DFT results

When AlGa3PAs3 (Cm) is calculated with HSE06@PBE, the theoretical direct band gap is 1.743 eV.

When a (0001) slab of low quartz (silica) (film thickness 11.0 Å) is calculated with PBE0@PBE, the theoretical direct band gap is 6.358 eV. When bulk SiO2 (P42/mnm) is measured, the optical gap is 8.75 eV (single crystal, 290 K, optical absorption threshold).

We ran PBE0 on the (11-20) surface of InGaMgO4 (R3m) (5.0 Å film) and found that its theoretical direct band gap is 3.862 eV.

When TiHfN2Cl2 (P21/m) is calculated with vdW-DF-cx, the theoretical direct band gap is 1.083 eV.